| compound | space group | case | experiment | method | result |
|---|---|---|---|---|---|
| cesium copper oxide (CsCuO) | Cmcm | fluorine replacing oxygen, 25% F | - | DFT-PBEsol | lattice constant a 5.918 Å; lattice constant b 10.53 Å; lattice constant c 4.948 Å; mean distance from the doped site to its 2 nearest neighbours 2.087 Å; change in volume per atom 1.956 % |
| In2GaAl3N6 | Cm | - | - | DFT-PBEsol | lattice constant a 12.03 Å; lattice constant b 3.245 Å; lattice constant c 7.710 Å; density 5.297 g/cm³; mean distance to the nearest neighbour 1.939 Å; mean distance from Ga to its 4 nearest neighbours 1.982 Å |
| InGaN2 | P3m1 | Sc substituting for In, 1 in 9 | - | DFT-PBE | lattice constant a 3.390 Å; lattice constant c 5.555 Å; mean distance from the doped site to its 4 nearest neighbours 2.084 Å; change in volume per atom -0.580 % |
| TlGaPAs | Pmm2 | carbon replacing phosphorus, under -0.75% of biaxial strain in the (001) plane ({001} on the underlying tetragonal axes), 12.5% C | - | DFT-PBEsol | lattice constant a 4.050 Å; lattice constant b 4.092 Å; lattice constant c 5.829 Å; mean distance from the doped site to its 4 nearest neighbours 2.146 Å; change in volume per atom -1.695 % |
| Sn2SbCl | R-3m | - | - | DFT-PBE | lattice constant a 4.487 Å; lattice constant c 21.14 Å; density 5.332 g/cm³; mean distance to the nearest neighbour 3.104 Å; shortest distance between two atoms 3.074 Å |
| Ge5Si3 | P3m1 | Sb substituting for Ge (site 4 of 10), 10% Sb | - | DFT-r2SCAN | lattice constant a 3.962 Å; lattice constant c 26.50 Å; mean distance from the doped site to its 4 nearest neighbours 2.631 Å; change in volume per atom 3.879 % |
| Ti8N5 | P-4m2 | - | - | DFT-r2SCAN | lattice constant a 4.188 Å; lattice constant c 8.594 Å |
| Ta-Nb-Al compound TaNbAl6 | C2/m | indium replacing aluminum (next to 8 Al, 2 Nb and 2 Ta), 1 in 36 | - | DFT-PBEsol | lattice constant a 9.375 Å; lattice constant b 3.841 Å; lattice constant c 7.677 Å; mean distance from the doped site to its 12 nearest neighbours 2.862 Å; change in volume per atom 0.924 % |
| hexagonal Ge2Sb2Te5 | P-3m1 | P substituting for Te (next to 3 Sb), 5% P | - | rev-vdW-DF2 | lattice constant a 4.227 Å; lattice constant c 17.13 Å; mean distance from the doped site to its 3 nearest neighbours 2.663 Å; change in volume per atom -2.356 % |
| BeTiNi2 | P4/mmm | - | - | DFT-PBEsol | lattice constant a 2.597 Å; lattice constant c 6.334 Å |
| lithium tantalum niobium oxide (Li2TaNbO6) | R3 | zinc replacing lithium (site 1 of 2), 1 in 8 | - | DFT-PBE | lattice constant a 5.207 Å; lattice constant c 13.97 Å; mean distance from the doped site to its 6 nearest neighbours 2.196 Å; change in volume per atom 0.814 % |
| niobium selenide (NbSe2) | P6_3/mmc | - | a = 3.445 Å (powder X-ray diffraction), density 6.3 g/cm³ (2H) | PBE+D3(BJ) | lattice constant a 3.424 Å; lattice constant c 12.17 Å; density 6.742 g/cm³; mean distance to the nearest neighbour 2.593 Å; mean spacing of the layers 6.083 Å |